DFT results

- Sc2O3, (0001) film, about 7 Å thick: rSCAN calculated smallest direct gap 5.544 eV
- CrCl3 (chromic chloride), atomically thin sheet: RPBE net moment 0.8 μB per atom
- InGaSe2, sheet: HSE06@PBE (remark: doubtful) electron affinity 3.8 eV
- Ba2SrHfTi2O9 (Cmmm): LAK (remark: doubtful: it includes the strain energy of another functional's geometry) energy of formation -3.6 eV per atom
- CoNi2Si6 (Immm), (001) surface, 22.9 Å film: PET-OMat-S (machine-learned potential) surface energy 1.3 J/m²
- Cs2AuCuO2(010) (C2/m, No. 12), thickness t = 5.8 Å: DFT-PBEsol mean distance to the nearest neighbour 2.173 Å, distance between the film's outermost nuclei 3.272 Å, shortest distance between two atoms 1.814 Å
- rutile titanium(IV) oxide(110), thickness t = 6.5 Å: PBEsol+U ionization potential 7.4 eV [expt.: ionisation energy 8.2 eV ((110) face)]
- ordered Sc0.5Ga0.5N (P3m1, No. 156), neutral lithium interstitial, supercell size: 36 atoms: DFT-PBEsol largest shift of a host atom 0.145 Å